Simulation summary

Task: estimate the r²SCAN result for SSeTeZn3 in No. 156.
Answer: density of states within about 0.2 eV of the Fermi level 0.187 states/eV per atom

Q: What does PBE+D3(BJ) give for CrI2 (chromous iodide) in No. 4 (under uniaxial strain of -3% in the [100] direction)?
A: The volume is 31.0 Å³ per atom.
Experimentally, unstrained CrI2 (Cmc21) has a volume of 33.43 Å³/atom (diffraction).

Task: estimate the PBE0@PBE result for CaO8Pt3Zn in No. 160.
Answer: calculated band gap 3.86 eV

Task: estimate the PET-OMat-S (machine-learned potential) result for C2FeMnO6 in No. 148 ((0001) plane strained biaxially by -1.5%).
Answer: energy relative to the unstrained cell 3.276 meV/atom and mean in-plane stress, positive in tension -3.292 GPa

Task: estimate the PBE result for Au6BiIn4Sn in No. 12 ((010) plane strained biaxially by -1.2%) (remark: doubtful).
Answer: energy relative to the unstrained cell 1.724 meV/atom

Q: What does GFN1-xTB (tight binding) give for GaAl2PAs2 in P3m1 (+2.25% biaxial strain in the (0001) plane)?
A: The energy relative to the unstrained cell is 9.077 meV/atom and the mean in-plane stress, positive in tension is 2.758 GPa.

Task: estimate the PBE result for Cr4GaS8 in F-43m (remark: doubtful).
Answer: density of states within about 0.4 eV of the Fermi level 0.300 states/eV per atom and spin polarisation near the Fermi level 91.01 %

Task: estimate the LDA result for NbGa2 in I4/mmm (at 9 GPa).
Answer: density of states within about 0.2 eV of the Fermi level 0.791 states/eV per atom and mean Fermi velocity 4.119 10⁵ m/s

Task: estimate the PBE result for a sheet of Ge2NCl (+1% biaxial strain in its plane).
Answer: mean distance to the nearest neighbour 2.134 Å, height between the outermost atoms 6.343 Å, shortest distance from Cl to its first shell of neighbours 2.499 Å and longest distance from Cl to its first shell of neighbours 2.499 Å

Task: estimate the PBEsol result for a two-dimensional (2D) nanosheet of Re2SSe3 (remark: doubtful).
Answer: work function 4.41 eV

Q: What does PBE+D3(BJ) give for wurtzite aluminium antimonide?
A: The elastic constant C33 is 112.9 GPa and the elastic constant C44 is 22.56 GPa.

Task: estimate the r²SCAN result for L21 Co2GeZn (P = 8 GPa).
Answer: density of states within about 0.2 eV of the Fermi level 0.672 states/eV per atom and mean Fermi velocity 2.580 10⁵ m/s

Task: estimate the PBEsol result for tetragonal γ-lithium aluminium oxide.
Answer: lattice constant a 5.173 Å, lattice constant c 6.265 Å, density 2.611 g/cm³, mean distance to the nearest neighbour 1.807 Å, shortest distance from Al to its first shell of neighbours 1.762 Å and longest distance from Al to its first shell of neighbours 1.775 Å
When it is measured, a = 5.169, c = 6.267 Å (γ) and the density is 2.615 g/cm³ (γ).

Q: What does WC give for Co2GeSi in No. 31?
A: The density of states within about 0.2 eV of the Fermi level is 0.580 states/eV per atom, the spin polarisation near the Fermi level is -23.19 % and the largest spin moment on one atom is 0.308 μB.

Q: What does rigid-ion Morse (force field) give for CoMnO6Sn2 in No. 146 ((0001) plane strained biaxially by -1.2%)?
A: The energy relative to the unstrained cell is 2.969 meV/atom and the mean in-plane stress, positive in tension is -3.444 GPa.

Task: estimate the PBEsol result for K6ZnS4 in P63mc (+1.5% uniaxial strain along [11-20]) (remark: doubtful).
Answer: hole mass (harmonic mean over directions) 1.329 m_e